Calculated properties

ordered CdSe0.5S0.5 in P-4m2 was studied in DFT (PBEsol) (remark: doubtful), where its direction-averaged optical dielectric constant equals 7.816 and its direction-averaged n(0) equals 2.796. In the lab, CdSe0.5S0.5 (alloy, P63mc) shows a refractive index of 2.35 (film, transmission). SnGeSi14C4 in Pm was studied in hybrid DFT (HSE06) (remark: doubtful), where its calculated E_gap equals 0.21 eV.